DFT results

With PBEsol, we obtain for ZrTi3Si3Ge in Pm (on the lattice of NbTi3Si3Ge) a calculated band gap Eg of 0.00 eV.

With TPSS, we obtain for zinc-blende aluminum antimonide a VRH Poisson's ratio of 0.260, an empirical-model Hv of 4.462 GPa, a polycrystalline P-wave velocity of 4.698 km s⁻¹, a transverse elastic wave velocity in the polycrystal of 2.675 km s⁻¹ and a ΘD (elastic) of 285.2 K. When it is measured, the Poisson's ratio is 0.26 (polycrystal, 298 K), the Knoop hardness is 4 GPa, the longitudinal speed of sound is 4.85 km/s (298 K), the transverse speed of sound is 2.84 km/s and the Debye temperature is 292 K.

With PBE, we obtain for orthorhombic Zn3SSe2 in Cmcm a volume per atom of 27.7 Å^3/atom.

Calculations on Ga3Al2Sb3As2 in R3m with MACE-MPA-0 (machine-learned potential) yield a lowest zone-center optical phonon frequency (negative if imaginary) of 33.90 cm-1.

With SevenNet-0 (machine-learned potential), we obtain for Ba2Au3Sb3O8 in R32 a ΔEf of -1.06 eV per atom.

With PET-OMat-S (machine-learned potential), we obtain for orthorhombic HgCd2SSe2 in Imm2 a bulk modulus of 46 GPa.

Calculations on hexagonal KCdCO3F in P-6m2 with r2SCAN yield a volume per atom of 14.0 Å^3/atom. As measured, KCdCO3F (P-6m2) has a volume of 14.44 Å³/atom (293 K, diffraction).

With PBEsol, we obtain for monoclinic Sn4GeS3Te2 in Cm (+3% uniaxial deformation along [010]) a d_max from Te to its first coordination shell of 3.208 Å and a strain averaged over the two transverse directions of -1.022 %.